Simulation summary

monoclinic Ga2ScZr6N3 [C2/m] was studied in PBEsol, where its calculated electronic band gap equals 0.00 eV.

Within PET-OMat-S (machine-learned potential), tetragonal PbGaHf4As6 [I-42m] (remark: without LO-TO splitting) is found to have a highest phonon wavenumber at q = 0 (without LO–TO splitting) of 245 cm-1.

Within PBEsol, trigonal In6As5N [P31m] is found to have a longitudinal wave velocity of the polycrystalline aggregate of 4.134 km s⁻¹, a transverse acoustic velocity vT in polycrystalline form of 2.161 km s⁻¹ and a Debye temperature derived from elastic moduli of 244.4 K.

Within MACE-MPA-0 (machine-learned potential), tetragonal Al4CuAg [P4/mmm] is found to have a Hill-averaged shear modulus GH of 37.56 GPa, a Hill-averaged Young's modulus of 98.60 GPa, an elastic stiffness constant C11 of 137.8 GPa, an elastic stiffness constant C12 of 56.07 GPa, an elastic stiffness constant C13 of 70.34 GPa and an elastic stiffness constant C33 of 120.5 GPa.

tetragonal Al3CuPt2 [P4/mmm] was studied in LAK, where its density of states within about 0.4 eV of the Fermi energy equals 0.269 states/eV per atom.

Within PBEsol+DMFT, cubic Ir3Cr [Pm-3m] (+1.5% biaxial strain in the (110) plane, other dimensions held) is found to have a largest persistent d-electron local moment in the paramagnet of 1.207 Bohr magnetons, a maximum short-time (τ = 0) d-shell moment of 2.374 Bohr magnetons and a m*/m_band of 1.896.

Within PET-OMat-S (machine-learned potential), trigonal Ga3CuSc2 [P3m1] is found to have a frequency of the lowest Γ-point optical mode (negative values denote imaginary frequencies) of 116.0 cm-1.

tetragonal Sn2Mn [I4/mcm] was studied in PBEsol, where its atomic volume equals 18.7 A^3/atom. Experimentally, it has a volume of 20.13 Å³/atom (diffraction).

Within GFN1-xTB (tight binding), monoclinic AgBrCl [P21/m] (+2% uniaxial strain along [010]) (remark: doubtful: it relaxed to a cell whose proportions differ from the given one's by over 8%) is found to have a density of states within about 0.2 eV of the Fermi energy of 0.790 states/eV per atom, a strain-induced change in total energy of 1.785 meV per atom and a longitudinal stress in uniaxial tension (+) or compression (−) of 0.937 GPa.

tetragonal V2HfScP2 [I4mm] was studied in HSE06, where its elastic stiffness constant C33 equals 350.1 GPa, its elastic stiffness constant C44 equals 112.2 GPa, its VRH Poisson's ratio equals 0.245, its longitudinal wave velocity of the polycrystalline aggregate equals 6.689 km s⁻¹, its transverse acoustic velocity vT in polycrystalline form equals 3.889 km s⁻¹ and its Debye temperature derived from elastic moduli equals 521.5 K.

α-Ta2C [P-3m1] was studied in LDA, where its density of states within about 0.2 eV of the Fermi energy equals 0.244 states/eV per atom and its average vF equals 4.348 10⁵ m/s.

Within PBEsol, monoclinic Ca2O2Br2Cl [Cm] is found to have a density of states within about 0.4 eV of the Fermi energy of 0.364 states/eV per atom, a Hill-averaged shear modulus GH of 12.30 GPa, a Hill-averaged Young's modulus of 32.28 GPa, a Γ-point frequency of the computational cell's topmost phonon branch of 1070 cm-1, a VRH Poisson's ratio of 0.313 and a longitudinal wave velocity of the polycrystalline aggregate of 3.696 km s⁻¹.

orthorhombic SnCu2S3 [Imm2] (at 6 GPa) was studied in r2SCAN, where its atomic volume equals 18.7 A^3/atom. In the lab, SnCu2S3 (Cc) at ambient pressure shows a volume of 20.11 Å³/atom (diffraction).

Within SG4, tetragonal In5PtBa [P4/mmm] (remark: without LO-TO splitting) is found to have a highest phonon wavenumber at q = 0 (without LO–TO splitting) of 157 cm-1.

cubic NiPt7 [Fm-3m] (+2% biaxial strain in the (001) plane, other dimensions held) was studied in WC (remark: doubtful), where its magnetic moment per atom equals 0.28 μ_B/atom.

monoclinic AlAgSTe [Cc] was studied in HSE06, where its me* equals 0.18 m0.

Within r2SCAN, tetragonal Pd2LaGeSi [I4mm] (on the lattice of LaCu2GeSi) is found to have a density of states within about 0.2 eV of the Fermi energy of 0.512 states/eV per atom.

Within PBEsol+DMFT, rhombohedral RuSc2PbO6 [R3] is found to have a largest persistent d-electron local moment in the paramagnet of 1.715 Bohr magnetons and a maximum short-time (τ = 0) d-shell moment of 2.066 Bohr magnetons.

In2GaAlSb3P [P1] was studied in r2SCAN (remark: doubtful), where its me* equals 0.06 m0.

tetragonal Ac2CdO4 [I4/mmm] (on the lattice of MgAc2O4) was studied in PBEsol, where its density of states within about 0.2 eV of the Fermi energy equals 0.070 states/eV per atom.

monoclinic Mg2SnLi2Te4 [C2/m] was studied in r2SCAN, where its atomic volume equals 31.5 A^3/atom.

tetragonal GaNb2PbSb2 [P-4m2] was studied in MS2, where its density of states within about 0.2 eV of the Fermi energy equals 0.401 states/eV per atom.

Ga4Te3Se [Pm] (+3% shear strain between [100] and [010]) was studied in PBEsol+D3(BJ), where its strain-induced change in total energy equals 2.303 meV per atom and its τ equals 0.917 GPa.

cubic IrVGe [F-43m] was studied in CAM-B3LYP (remark: without LO-TO splitting), where its highest phonon wavenumber at q = 0 (without LO–TO splitting) equals 245 cm-1.